First-principles data

According to r²SCAN, Ba₂Ag₃Au (Fmmm, no. 69) has a mean atomic volume of 29.3 Å^3/atom.
According to r2SCAN+rVV10, CuCr₂O₇·2H₂O (P2₁/c, no. 14) has a mean atomic volume of 10.5 Å^3/atom. As measured, CuCr2O7·2H2O (P21/c) has a volume of 11.31 Å³/atom (diffraction).
According to r2SCAN+U, MnHf₄(PO₄)₆ (R3̄, no. 148) has a mean atomic volume of 14.1 Å^3/atom.
According to r²SCAN, Cs₅Hg₁₉ (I4/m, no. 87) has a mean atomic volume of 33.5 Å^3/atom. As measured, Cs5Hg19 (I4/m) has a volume of 31.39 Å³/atom (diffraction).